When Ni4 Ta1 V1 [Pmmn, No. 59] is calculated with DFT-LDA, the atomic volume is 11.6 Å3/atom.
We ran PET-OMat-S (machine-learned potential) on Sb4 Si3 [P-43m, No. 215] and found that its atomic volume is 28.6 Å3/atom.
We ran GGA-PBEsol on Fe3InCd2 [P4/mmm] and found that its atomic volume is 15.5 Å3/atom.
We ran SevenNet-l3i5 (machine-learned potential) on Zr2PdSi2 [P4/mbm] and found that its atomic volume is 17.2 Å3/atom.
When Cd3 Hg1 Se8 Zn4 [R3m, No. 160] is calculated with PET-OMat-S (machine-learned potential), the atomic volume is 26.8 Å3/atom.
When Ca3 Sr3 Zn2 [Pmma, No. 51] is calculated with r²SCAN, the atomic volume is 37.6 Å3/atom.
We ran r²SCAN on Mg1 Mo1 N2 [P6_3/mmc, No. 194] (uniaxially strained by -0.5% along [11-20]) and found that its atomic volume is 9.6 Å3/atom. In experiments on unstrained Mg1 Mo1 N2 (P63/mmc), the volume is 9.68 Å³/atom (298 K, diffraction).
When C20H8N2S4 [P2_1, No. 4] (external pressure of 4.5 GPa) is calculated with rev-vdW-DF2, the atomic volume is 10.0 Å3/atom. When C20H8N2S4 (P21) at ambient pressure is measured, the volume is 12.16 Å³/atom (298 K, diffraction).
We ran MACE-MPA-0 (machine-learned potential) on Cu2Se3 [Immm] and found that its atomic volume is 19.9 Å3/atom.
When Co1 Ge1 Sr2 [R3m, No. 160] is calculated with GGA-PBEsol, the atomic volume is 29.8 Å3/atom.
We ran SevenNet-0 (machine-learned potential) on Hg2 S3 Sn2 Te1 [Cm, No. 8] and found that its atomic volume is 27.3 Å3/atom.
When Fe2 Mg1 Pd9 [I4/mmm, No. 139] (I4/mmm ordering, 56% unlike pairs) is calculated with EAM (force field), the atomic volume is 14.7 Å3/atom.
We ran DFT-LDA on Bi1 In1 Ni2 [P4mm, No. 99] and found that its atomic volume is 16.8 Å3/atom.
When As3 B2 Ga2 Sb1 [P3m1, No. 156] (-1% (10-10) biaxial strain) is calculated with PET-MAD-S 1.6 (machine-learned potential), the atomic volume is 19.0 Å3/atom.
When Al1 Rh6 Zr1 [P4/mmm, No. 123] is calculated with SevenNet-0 (machine-learned potential), the atomic volume is 14.9 Å3/atom.
We ran r²SCAN on Br1 Cl3 Ga1 Na1 [P1, No. 1] and found that its atomic volume is 29.6 Å3/atom.
When alumina [Pnma, No. 62] is calculated with GGA-PBEsol (remark: doubtful: a label or description may not fit the structure that was computed), the atomic volume is 10.9 Å3/atom. In experiments on Al2O3 (R-3c), the volume is 8.50 Å³/atom (diffraction).
When Al1 Fe2 Mn1 [F-43m, No. 216] is calculated with r2SCAN-L (remark: not the ground state), the atomic volume is 12.4 Å3/atom.
When C7 Ge1 Si6 Sn2 [R3m, No. 160] is calculated with GGA-PBEsol, the atomic volume is 12.7 Å3/atom.
When Al1 Mg2 Pd1 [P6_3/mmc, No. 194] is calculated with TPSS, the atomic volume is 18.1 Å3/atom.
When Fe5 Mn2 Zn1 [I4/mmm, No. 139] is calculated with MACE-MPA-0 (machine-learned potential), the atomic volume is 11.6 Å3/atom.
We ran r²SCAN on Cd1 Te2 Zn1 [P-4m2, No. 115] and found that its atomic volume is 31.8 Å3/atom.
We ran HSE06+D3 on Cl4 Ga1 Hg1 [P-1, No. 2] (external pressure of 2 GPa) and found that its atomic volume is 25.2 Å3/atom.
When Pd1 Sc1 [Cmmm, No. 65] is calculated with OFR2, the atomic volume is 17.6 Å3/atom. As measured, Pd1 Sc1 (Pm-3m) has a volume of 17.69 Å³/atom (diffraction).